Calculations on calcium iodide (No. 164) with revPBE+D3 yield a cell volume per atom of 39 A^3/atom.
With HSE, we obtain for η-AuSn4 (No. 68) a cell volume per atom of 25 A^3/atom. Experimentally, AuSn4 (Aea2) has a volume of 24.84 Å³/atom (diffraction).
Calculations on BiCu3O2(SeO3)2Cl francisite with r2SCAN+rVV10 yield a cell volume per atom of 15 A^3/atom. In the lab, it shows a volume of 14.73 Å³/atom (diffraction).
With GGA-PBE, we obtain for β-iron disilicide a cell volume per atom of 12 A^3/atom. Experimentally, FeSi2 (Cmce) has a volume of 12.54 Å³/atom (diffraction).
Calculations on α-CoI2 (P-3m1) with LDA yield a cell volume per atom of 25 A^3/atom.
With PET-OMATPES (a learned potential that was trained on r2SCAN), at its own relaxed structure and not DFT's, we obtain for FeB-type YNi (No. 62) a cell volume per atom of 20 A^3/atom. In experiments on YNi (Pnma), the volume is 20.34 Å³/atom (diffraction).
With r2SCAN+rVV10, we obtain for B1 rubidium fluoride a cell volume per atom of 22 A^3/atom. Experiment gives it a volume of 22.43 Å³/atom (diffraction).
Calculations on portlandite slaked lime with vdW-DF3-opt2 yield a cell volume per atom of 11 A^3/atom. Experimentally, Ca(OH)2 (P-3m1) has a volume of 10.97 Å³/atom (298 K, diffraction).
With r2SCAN0, we obtain for SbF3 (Ama2) a cell volume per atom of 16 A^3/atom. As measured, it has a volume of 16.76 Å³/atom (diffraction).
Calculations on karrooite (magnesium dititanate) (No. 63) with LDA yield a cell volume per atom of 11 A^3/atom. As measured, it has a volume of 11.37 Å³/atom (diffraction).
Calculations on CeRh3 (Pm-3m) with optB88-vdW yield a cell volume per atom of 17 A^3/atom. In experiments on it, the volume is 16.28 Å³/atom (diffraction).
Calculations on LaNi (Cmcm) with MS2 yield a cell volume per atom of 22 A^3/atom.
With rev-vdW-DF2, we obtain for cobalt(II) carbonate (No. 167) a cell volume per atom of 9 A^3/atom. Experimentally, it has a volume of 9.39 Å³/atom (diffraction).
With r2SCAN+D3, we obtain for Heusler Ni2TiIn a cell volume per atom of 14 A^3/atom.
Calculations on pyrite-type ruthenium(IV) oxide with rVV10 yield a cell volume per atom of 10 A^3/atom. Experiment gives RuO2 (P42/mnm) a volume of 10.45 Å³/atom (diffraction).
With r2SCAN+U, we obtain for T′-Nd2CuO4 (I4/mmm) a cell volume per atom of 14 A^3/atom. In the lab, it shows a volume of 13.57 Å³/atom (293 K, diffraction).
Calculations on nickel(II) carbonate (No. 167) with rVV10 yield a cell volume per atom of 9 A^3/atom. As measured, it has a volume of 8.98 Å³/atom (diffraction).
Calculations on TlAgTe2 (No. 119) with HSEsol yield a cell volume per atom of 28 A^3/atom. Measurements on TlAgTe2 (I-4m2) find a volume of 29.23 Å³/atom (diffraction).
With LAK, we obtain for Lu5Sn3 (No. 193) a cell volume per atom of 27 A^3/atom.
Calculations on L21 Ni2MnSn with r2SCAN0 yield a cell volume per atom of 14 A^3/atom. When it is measured, the volume is 13.85 Å³/atom (diffraction).
Calculations on rock-salt hafnium monocarbide with r2SCAN-L yield a cell volume per atom of 13 A^3/atom.
Calculations on cubic perovskite lithium barium fluoride with PBE0 yield a cell volume per atom of 13 A^3/atom.
With SCAN, we obtain for dysprosium arsenide (No. 225) a cell volume per atom of 24 A^3/atom. In the lab, DyAs (Fm-3m) shows a volume of 24.14 Å³/atom (diffraction).
With HSE, we obtain for Li2In2SiSe6 (No. 9) a cell volume per atom of 26 A^3/atom. In experiments on it, the volume is 25.07 Å³/atom (296 K, diffraction).
With GGA-PBEsol, we obtain for LiBO2 (P21/c) a cell volume per atom of 9 A^3/atom. In the lab, it shows a volume of 9.26 Å³/atom (diffraction).
Calculations on spinel mercury chromium sulfide with PBE+D3 (remark: D3 may have made this false) yield a cell volume per atom of 19 A^3/atom.
Calculations on terbium tetraboride (No. 127) with r²SCAN yield a cell volume per atom of 10 A^3/atom. As measured, it has a volume of 10.25 Å³/atom (diffraction).
Calculations on Pb4(BO3)2(SO4) (No. 14) with LAK yield a cell volume per atom of 15 A^3/atom. Experimentally, it has a volume of 14.55 Å³/atom (294 K, diffraction).
With PBE0, we obtain for KBOC (No. 160) a cell volume per atom of 13 A^3/atom. Experiment gives K3B6O10Cl (R3m) a volume of 12.99 Å³/atom (296 K, diffraction).
Calculations on monazite neodymium orthophosphate with r2SCAN+D3 yield a cell volume per atom of 12 A^3/atom. Experiment gives it a volume of 12.14 Å³/atom (diffraction).
With vdW-DF3-opt2, we obtain for PbHfO3 (Pbam) a cell volume per atom of 14 A^3/atom. In the lab, it shows a volume of 14.10 Å³/atom (100 K, diffraction).
Calculations on CsNbB2O6 (No. 31) with revTPSS yield a cell volume per atom of 15 A^3/atom. As measured, CsNbB2O6 (Pmn21) has a volume of 14.58 Å³/atom (diffraction).